Simulation summary

[DFT-HSE06] tetragonal BaTiO3 (P4mm), +2% uniaxial strain along [100], other dimensions held: calculated energy gap = 3.27 eV [measured: unstrained BaTiO3 (tetragonal, P4mm): band gap 3.2 eV (approximate)]
[DFT-PBE] cupric oxide (P42/mmc), (001) biaxial strain, ε = -3%: calculated energy gap = 0.00 eV
[HSE06+D3(BJ)] ordered Cd0.5Hg0.5Se (P3m1): calculated energy gap = 0.64 eV
[DFT-r2SCAN] ordered Sc0.25Al0.75N (Pmm2), constrained to the GaAl3N4 lattice: calculated energy gap = 2.96 eV
[DFT-HSE06] GaSTeTl (Fmmm): calculated energy gap = 0.00 eV
[DFT-r2SCAN] O5TaV (P21/m): calculated energy gap = 1.85 eV
[DFT-HSE06] aluminum thiophosphate (P-42c), (001) biaxial strain, ε = +1.6%: calculated energy gap = 3.55 eV
[GLLB-SC] germanium monosulfide, nanosheet: calculated energy gap = 2.28 eV
[DFT-HSE06] B4 magnesium oxide, (11-20) biaxial strain, ε = +3%: calculated energy gap = 5.00 eV [measured: unstrained MgO (Fm-3m): band gap 7.77 eV (reflectance)]
[SCAN] InGa2AlSb4 (R3m): calculated energy gap = 0.00 eV
[PBE0] Pb2ZrTiO6 (P4/mmm): calculated energy gap = 3.56 eV
[DFT-PBE] TiWRh4 (F-43m), on the lattice of TiWCo4: calculated energy gap = 0.00 eV
[revTPSS] LiBiSe3 (R-3c), on the lattice of LiNbSe3: calculated energy gap = 0.00 eV
[DFT-HSE06] K3LiO2 (Pn-3m): calculated energy gap = 2.96 eV
[DFT (LDA)] gallium(II) sulfide (P-6m2), +3% biaxial (0001) strain at constant perpendicular cell length: calculated energy gap = 0.92 eV [measured: unstrained GaS (P63/mmc): band gap 2.4 eV (approximate)]
[PBE+D3] zinc-blende boron phosphide (F-43m): calculated energy gap = 1.30 eV [measured: band gap 2.0 eV (adamantine, 300 K)]